We ran r²SCAN+D3(BJ) on Ga2Sb2S3Te3 [R-3m] and found that its density of states within about 0.2 eV of the Fermi level is 0.187 states/eV per atom.

We ran HSE06 on orthorhombic Hf$_{2}$AlN [Immm] and found that its computed band gap is 0.00 eV.

When ScInN2 [R3m] (+1.5% uniaxial strain along [0001]) is calculated with GW (G0W0 from HSE06), the computed smallest direct gap is 2.410 eV.

We ran GW (G0W0 from r²SCAN) on ZnPbF6 [R-3] (+3% uniaxial strain along [1-100], other dimensions held) and found that its computed band gap is 5.06 eV.

When rhombohedral MgZn$_{4}$S$_{4}$Te [R3m] is calculated with PET-MAD-S 1.6+D3(BJ) (machine-learned potential), the elastic constant C44 is 24.04 GPa, the Poisson's ratio (Hill average) is 0.313, the longitudinal speed of sound in a polycrystal is 4.987 km/s, the transverse speed of sound in a polycrystal is 2.600 km/s and the elastic Debye temperature is 311.4 K.

We ran PBEsol on cubic TiAg$_{3}$S$_{4}$ [P$\bar{4}$3m] and found that its volume is 25.9 Å³ per atom.

When tetragonal Y$_{3}$ScPt$_{4}$ [P4/mmm] is calculated with r2SCAN, the volume is 20.2 Å³ per atom.

When hexagonal BaTlSe$_{6}$I [P$\bar{6}$m2] is calculated with r2SCAN, the energy of formation is -0.55 eV per atom.

When monoclinic LiCuGa$_{2}$Se$_{2}$S$_{2}$ [C2] (+1.2% biaxial strain in the (010) plane) is calculated with PET-OMat-S+D3(BJ) (machine-learned potential), the volume is 20.5 Å³ per atom.

When GaP [P42/mnm] is calculated with r2SCAN, the volume is 21.3 Å³ per atom. When GaP (F-43m) is measured, the volume is 20.24 Å³/atom (diffraction).

When orthorhombic Pt$_{3}$ZnO$_{6}$ [Cmmm] is calculated with PBEsol (remark: without LO-TO splitting), the top optical phonon is 732 cm⁻¹.

We ran MACE-MPA-0+D3(BJ) (machine-learned potential) on orthorhombic Al$_{2}$Ga$_{2}$SbAs$_{3}$ [Pmm2] (+0.75% biaxial strain in the (001) plane) and found that its lowest optical phonon at the zone centre (negative if imaginary) is 57.98 cm⁻¹.

We ran HSE06 on Mn6N [P-31m] (-1.6% biaxial strain in the (0001) plane) and found that its computed band gap is 0.00 eV.

We ran MACE-MPA-0 (machine-learned potential) on tetragonal LiZrBi [P4/nmm] (remark: without LO-TO splitting) and found that its top optical phonon is 268 cm⁻¹.

We ran r2SCAN on VRuCoSi3 [R3m] (at 12 GPa) and found that its change in volume is -5.428 %.

We ran SevenNet-0 (machine-learned potential) on tetragonal Ag$_{2}$ScBO$_{4}$ [I$\bar{4}$] (remark: without LO-TO splitting) and found that its top optical phonon is 829 cm⁻¹.

We ran LDA on trigonal HfSn$_{3}$S$_{6}$Te$_{2}$ [P3m1] and found that its density of states within about 0.4 eV of the Fermi level is 0.230 states/eV per atom.

When monoclinic KBaBO$_{3}$ [C2/m] is calculated with LDA, the computed smallest direct gap is 3.439 eV.

When orthorhombic Mg$_{2}$Cd$_{3}$S$_{5}$ [Imm2] (+2% biaxial strain in the (100) plane) is calculated with r²SCAN+D3(BJ)-ATM, the computed smallest direct gap is 2.057 eV.

We ran r2SCAN on hexagonal CaZnOTe [P6$_{3}$mc] and found that its computed band gap is 2.15 eV.

We ran PBEsol on chalcopyrite CuBS$_{2}$ (+4.5% uniaxial strain along [001]) and found that its mean transverse strain is -1.402 %.

When orthorhombic MgNiO$_{2}$ [Pmmm] (-1.5% uniaxial strain along [001]) is calculated with r2SCAN, the net moment is 0.00 μB per atom.

When trigonal B$_{2}$NP [P3m1] (-1.5% biaxial strain in the (11-20) plane) is calculated with r2SCAN, the energy relative to the unstrained cell is 8.086 meV/atom and the mean in-plane stress, positive in tension is -9.781 GPa.

When monoclinic Sr$_{3}$Ca$_{3}$CoCu$_{2}$Al$_{3}$ [Cm] is calculated with SG4, the density of states within about 0.4 eV of the Fermi level is 0.888 states/eV per atom.

When tetragonal Ir$_{2}$ZnSi [P4/mmm] is calculated with r2SCAN, the computed band gap is 0.00 eV.

When tetragonal Na$_{2}$BaSnO$_{4}$ [I$\bar{4}$2m] is calculated with LDA, the hole mass (harmonic mean over directions) is 1.436 m_e.

When orthorhombic ZrNiGeSi [Pmn2$_{1}$] is calculated with PBEsol+DMFT, the largest lasting moment of a d shell in the paramagnet is 0.024 μB, the largest instantaneous moment of a d shell is 0.969 μB and the mass enhancement of the quasiparticles is 1.057.

We ran r2SCAN on tetragonal PbO$_{2}$ [I4/m] (remark: without LO-TO splitting) and found that its top optical phonon is 628 cm⁻¹. Measurements on PbO2 (P42/mnm) find a highest zone-centre phonon of 653 cm⁻¹ (Raman).

We ran HSE06+BSE on rhombohedral YLaO$_{3}$ [R32] (remark: doubtful) and found that its binding energy of the lowest direct exciton is 0.552 eV, its energy of the lowest bright exciton is 5.146 eV and its refractive index at 589 nm with excitons is 2.087.

When rhombohedral In$_{4}$Se$_{2}$S [R$\bar{3}$m] (at 1.5 GPa) is calculated with HSE06+D3(BJ), the volume is 23.3 Å³ per atom.

We ran rVV10 on rhombohedral GeSc$_{2}$S$_{4}$ [R3m] (remark: doubtful: the gap is so narrow that the bands may be inverted) and found that its hole mass (harmonic mean over directions) is 1.053 m_e.

We ran MACE-MPA-0 (machine-learned potential) on cubic NaPbSb [F$\bar{4}$3m] (remark: without LO-TO splitting) and found that its top optical phonon is 127 cm⁻¹.